At the rev-vdW-DF2 level, Sn3ZrS5Te3 in P3m1 shows a volume per atom of 26 A^3/atom.
According to HSE06+D3, ordered InSe1.25S0.75 in Cm (Cm-ordered, unlike-pair fraction 52%) has a volume per atom of 25 A^3/atom.
At the LDA level, Cd2TlFe3 in P4/mmm shows a lowest optical phonon frequency at Γ (imaginary shown as negative) of 58.40 cm^-1.
At the MS0 level, SnCdPbS3 in P3m1 shows a ΔEf of -0.4 eV/atom.
According to HSE06, platinum diselenide in R-3m has a calculated Eg^dir of 1.154 eV.
According to HSE06, Hg2CdMg2Te5 in C2 has a mass per unit volume of 5.745 g/cc and an average nearest-neighbor distance of 2.815 Å.
According to WC, AlMnBi2O6 in P4/mmm (remark: doubtful: it includes the strain energy of another functional's geometry) has a ΔEf of -1.7 eV/atom.
According to HSE12, Ni4Rh3PdAs2P2 in P1 has a near-Fermi-level density of states (DOS, window half-width ≈ 0.4 eV) of 0.226 states/eV per atom.
At the PBEsol level, Hg4SnSe2Te3 in Imm2 shows a ΔEf of -0.2 eV/atom.
At the HSE06+D3 level, HfPtO4 in Cmmm (started as P2/m) shows a mass per unit volume of 10.51 g/cc, an average nearest-neighbor distance of 2.004 Å, a cell length a of 6.563 Å, a cell length b of 6.639 Å, a c-axis length of 3.174 Å and a min. NN distance for Pt of 1.986 Å.
At the PET-OMAD-S (machine-learned potential) level, ordered Sc2S0.5Se2.5 in C2/m shows a bulk modulus B of 44 GPa.
According to r2SCAN, Pd4Nb4Si3Ge in Pm has a cell length a of 6.492 Å, a cell length b of 3.762 Å, a c-axis length of 7.503 Å, a mass per unit volume of 8.647 g/cc, an average nearest-neighbor distance of 2.509 Å and an interaxial angle β in the conventional cell of 90.02 deg.
According to mBEEF, Ag5Si in P-62m has a near-Fermi-level density of states (DOS, window half-width ≈ 0.2 eV) of 0.335 states/eV per atom.
According to Stillinger-Weber (force field), Cd3ZnTe2Se2 in Cm (P1 order with 50% unlike pairs) has a volume per atom of 29 A^3/atom.
According to r2SCAN, TaZrSr2O6 in Fm-3m (constrained to the Ba2ZrTaO6 lattice) has a bulk modulus B of 149 GPa.
At the r2SCAN+D3(BJ)-ATM level, AlGa6PSb6 in Imm2 shows a ΔEf of -0.2 eV/atom.
According to PBEsol, RuNbGe in P-6m2 has an elastic Debye temperature θD of 417.4 K.
According to rVV10, CF2OS in P21/c (-0.75% equibiaxial strain in (010)) has a volume per atom of 15 A^3/atom.
According to r2SCAN, Ga6InP4Sb3 in Cm (+0.5% [010] uniaxial strain) has a calculated band gap of 0.4 eV.
At the HSE06+D3 level, C6H4F4Br2N2 in P-1 (remark: doubtful) shows an electron band mass of 5.49 m0.
At the r2SCAN+D3(BJ) level, C6H8O4 in P1 (at 1 GPa) (remark: doubtful) shows a cell length a of 4.288 Å, a cell length b of 4.482 Å and a volumetric change of -5.334 %. Experiment gives C6H8O4 (P1) a = 4.558, b = 4.747, c = 8.15 Å (293 K, X-ray diffraction, on the paper's own axes).
According to LDA, LiKRbP in P63mc (remark: doubtful: it relaxed to a cell whose proportions differ from the given one's by over 8%) has a ΔEf of -0.4 eV/atom.
According to vdW-DF3-opt1, PbLa2I2 in R-3m (-0.5% equibiaxial strain in (001)) (remark: doubtful: the gap is so narrow that the bands may be inverted) has an electron band mass of 0.29 m0.
According to PBEsol, NiPt2Zr3Ge3 in P3m1 has an electron band mass of 1.11 m0.